Calculated properties

compound	space group	case	theory	calculated bandgap [eV]	measured
HfNi2B2(100) slab	I4/mmm, No. 139	6.8 Å thick film	HSEsol	0.00	-
Ca2PbBr6	C2/m, No. 12	atomically thin sheet, 1L	DFT (LDA)	3.59	-
SrI2	Pbca	(010) surface, 7.6 Å film	HISS	5.05	-
Lu2C3N6	R32, No. 155	-	TASK	5.13	-
SnSe5	C2/m, No. 12	atomically thin sheet, 1L	HSE06+D3	1.20	-
WRhNi6(100) slab	I4/mmm, No. 139	9.1 Å thick film	DFT (LDA)	0.00	-
Zr6RuIn(10-10) slab	R-3, No. 148	4.7 Å thick film	DFT-HSE06	0.00	-
K2NaNbSe4	-	(100)-cut slab, thickness ≈ 12 Å, indices referred to the ordered cell, S substituted for the outermost Se	DFT-r2SCAN	2.10	-
CoVO4	C2/m	(100) surface, 5.5 Å film	DFT (LDA)	0.00	-
AgTlS(010) slab	Pnma, No. 62	4.3 Å thick film	DFT-HSE06	2.49	-
Hg4N2ICl	P63/mmc, No. 194	-	DFT-PBEsol	1.04	-
NbSn2(100) slab	I4/mmm, No. 139	9.1 Å thick film	HSEsol	0.00	bulk NbSn2 (Fddd): band gap 0 eV (a metal, no gap)